- monoclinic LaOsO<sub>4</sub> [No. 13]: r2SCAN enthalpy of formation -2.2 eV atom⁻¹
- orthorhombic PdRuF<sub>7</sub> [No. 66]: r2SCAN+rVV10 theoretical E<sub>g</sub>^dir 0.75 eV
- scheelite-type RbIO<sub>4</sub>: r2SCAN+rVV10 theoretical bandgap energy 3.2 eV
- cubic IrPb<sub>2</sub> [No. 227]: r2SCAN average volume per atom 28 Å³/atom
- monoclinic CuMnSbO<sub>6</sub> [No. 12]: r2SCAN average volume per atom 10 Å³/atom
- PbPtO₂ [Imma]: HSE06 magnetic moment per atom 0.0 μB per atom
- orthorhombic Na<sub>2</sub>SrSn<sub>4</sub> [No. 63]: PBE average volume per atom 34 Å³/atom; vs expt.: Na2SrSn4 (C2/c): volume 30.15 Å³/atom (293 K, diffraction)
- tetragonal Cs<sub>2</sub>KPdF<sub>6</sub> [No. 139]: r2SCAN average volume per atom 19 Å³/atom
- cubic Au<sub>2</sub>TiAl [No. 225]: r2SCAN K<sub>0</sub> 156 GPa
- spinel CoRh<sub>2</sub>O<sub>4</sub>: PBE magnetic moment per atom 0.0 μB per atom
- KCuMnS2 [Cccm]: r2SCAN magnetic moment per atom 0.0 μB per atom
- orthorhombic AgCdCrF<sub>5</sub> [No. 47]: r2SCAN+U maximum atomic magnetic moment μ<sub>max</sub> 2.89 Bohr magnetons, magnetisation μ<sub>0M</sub> 0.00 T, min(E<sub>non</sub>-FM) − E<sub>FM</sub> -48 meV per magnetic atom
- TiPdP8 [P-31c]: r2SCAN density 4.18 g/cm3, atomization energy per atom 3.98 eV atom⁻¹, DOS(E<sub>F</sub>) 0.275 per eV per atom
- monoclinic LiAsSe<sub>2</sub> [No. 14], start: r²SCAN: GW (G0W0@r2SCAN) theoretical bandgap energy 1.4 eV; vs expt.: LiAsSe2 (Cc): band gap 1.11 eV (powder)
- rhombohedral NaAgPb<sub>2</sub>F<sub>6</sub> [No. 146]: r2SCAN high-frequency dielectric constant 3.22
- tetragonal Sm<sub>2</sub>MgN<sub>4</sub>S [No. 129]: r2SCAN+rVV10 elastic shear modulus 28.6 GPa, Young modulus 70 GPa